Calculated properties

Compound & Symmetry & experiment & Method & Remark & Calculated band gap [eV] \\
\hline
Ru$_{2}$YSiC & Cmcm, #63 & - & r²SCAN & - & 0.00 \\
Cu$_{2}$SiTe$_{2}$S & Cmc2$_{1}$, #36 & - & HSE06 & - & 0.97 \\
rock-salt BaTe & Fm$\bar{3}$m, #225 & - & HSE06 & - & 2.34 \\
Ho$_{3}$LaS$_{6}$ & P2$_{1}$/m, #11 & - & HSE06 & 4f levels left out & 1.82 \\
Ba2Mn2Bi2O & P63/mmc & - & r²SCAN+rVV10 & - & 0.88 \\
Sb2AsS2 & C2/m & - & HSE06+D3 & - & 0.37 \\
AlGaCu$_{2}$Te$_{4}$ & I$\bar{4}$, #82 & AlGaCu2Te4 (alloy, I-42d): band gap 1.65 eV (film, optical absorption) & DD-r²SCANH with spin-orbit coupling & - & 1.34 \\
Heusler FeCo$_{2}$Ge & Fm$\bar{3}$m, #225 & - & r²SCAN & - & 0.00 \\
SnAu$_{3}$P$_{7}$ & P2$_{1}$/m, #11 & - & HSE06 & - & 0.47 \\
Cu$_{2}$SiS$_{3}$ & Cmc2$_{1}$, #36 & Cu2SiS3 (Cc): band gap 2.56 eV (powder) & HSE06 & - & 2.41 \\
LaHBr$_{2}$ & P6$_{3}$/mmc, #194 & - & HSE06+D3 & - & 4.85 \\
Zr$_{7}$O$_{11}$N$_{2}$ & P1, #1 & - & HSE06 & - & 4.55 \\
In$_{8}$Ba$_{8}$O$_{19}$ & Cm, #8 & - & HSE06 & - & 2.54 \\
wurtzite-stannite CdCu$_{2}$SiSe$_{4}$ & - & - & an optimally tuned hybrid with spin-orbit coupling & - & 1.73 \\
ZnHgTeS & R3m, #160 & - & HSE06+D3 & - & 0.63 \\
Ga$_{2}$MnO$_{4}$ & Imma, #74 & - & r²SCAN+U & - & 0.40 \\
ordered InAs$_{0.5}$P$_{0.5}$ & P$\bar{4}$m2, #115 & - & HSE06 & - & 0.82 \\
Sc$_{2}$RaF$_{8}$ & C2/m, #12 & - & DD-RSH-CAM with spin-orbit coupling & - & 11.59 \\
kesterite Cu2ZnSiS4 & I-4 & Cu2ZnSiS4 (α, orthorhombic): band gap 3.04 eV & r²SCANh & - & 2.86 \\
V$_{2}$ScO$_{6}$ & Cm, #8 & - & r²SCANh & - & 1.71 \\
Mn$_{2}$BaO$_{4}$ & Pbcn, #60 & - & r²SCAN+U & - & 2.55 \\
SbSiTe3 & R-3 & band gap 0.6 eV (powder, optical absorption edge) & PBEsol & - & 0.34 \\
AlN & - & band gap 6.2 eV (wurtzite, 300 K, direct) & DD-r²SCANH & - & 6.65 \\
Al$_{2}$ZnGeN$_{4}$ & I$\bar{4}$2m, #121 & - & HSEsol & - & 4.35 \\